Calculated properties

Within GFN1-xTB (tight binding), Pb₃Se₂Te in C2/m (-1% biaxial strain parallel to (001)) is found to have an E_strain of 1.849 meV/atom and a mean in-plane stress (negative in compression) of -1.079 GPa.

Within PBE, ZnSiN₂ in P3m1 is found to have a K_0 of 168 GPa.

When unstrained GeO2 (rutile, P42/mnm) is measured, the band gap is 4.68 eV. Within PBE+D3(BJ), tetragonal GeO₂ (uniaxial strain ε = -3% along [001]) is found to have a computed E_gap of 1.51 eV.

Within PBE, Rb2FBr in P4/mbm (remark: doubtful) is found to have a harmonic mean of the directional hole effective masses of 1.122 m₀.

Fe₃Co₃Pd₂Ni₄ in Cm was studied in PBEsol, where its shortest Ni–neighbor distance in the first coordination shell equals 2.455 Å and its largest Ni–ligand distance in the first coordination shell equals 2.642 Å.

Sr₃TiV₂O₉ in P3̄m1 was studied in PBE+U, where its formation energy equals -3.09 eV/atom.

ordered Sn₀.₅Ge₀.₅O₂ in Cmmm was studied in MACE-MPA-0 (machine-learned potential), where its V/N equals 11.1 Å3/atom.

Within PBE, ordered Ga₀.₅In₀.₅N in P6̄m2 is found to have a V/N of 13.9 Å3/atom.

Within PET-MAD-S 1.6 (machine-learned potential), LiRh₃ in Imm2 (+1.6% biaxial strain parallel to (100)) is found to have an E_strain of 6.856 meV/atom and a mean in-plane stress (negative in compression) of 5.058 GPa.

Within PBE, IrO₂ in P4₂/mnm (uniaxial strain ε = -2.4% along [100]) is found to have a DOS near E_F (about ±0.2 eV) of 0.510 states/eV per atom, an E_strain of 2.135 meV/atom and a σ_uniaxial (tensile > 0) of -2.428 GPa.

Within PET-OMAD-S (machine-learned potential), BaHfInSn₂ in Cmmm (remark: without LO-TO splitting) is found to have a highest phonon wavenumber at q = 0 (without LO–TO splitting) of 161 1/cm.

Measurements on SnO2 (P42/mnm) find a density of 6.85 g/cm³ (tetragonal, 298 K) and a = 4.738, c = 3.188 Å (rutile, 299 K, X-ray diffraction). rutile SnO₂ was studied in PBEsol, where its D_calc equals 6.814 g/cm³, its mean distance to the closest neighbouring atom equals 2.069 Å, its lattice parameter along the a axis equals 4.775 Å, its lattice parameter c equals 3.221 Å and its shortest Sn nearest-neighbor distance equals 2.069 Å.

TiCoCuAl in Pmmm was studied in LAK (remark: doubtful: it includes the strain energy of another functional's geometry), where its formation energy equals -0.19 eV/atom.

When unstrained CdSe (P63mc) is measured, the band gap is 1.75 eV (298 K). Within HSE06@PBE, wurtzite CdSe in P6₃mc (uniaxial strain ε = +2% along [0001]) is found to have a computed E_gap of 1.37 eV.

In experiments on NbN (P63/mmc), the volume is 10.55 Å³/atom (diffraction). δ′-NbN in P6₃/mmc was studied in optB86b-vdW, where its V/N equals 10.6 Å3/atom.

Within MEAM (force field), MgLi₂ in Fd3̄m (+2% biaxial (001) strain at constant perpendicular cell length) (remark: without LO-TO splitting) is found to have a highest phonon wavenumber at q = 0 (without LO–TO splitting) of 397 1/cm.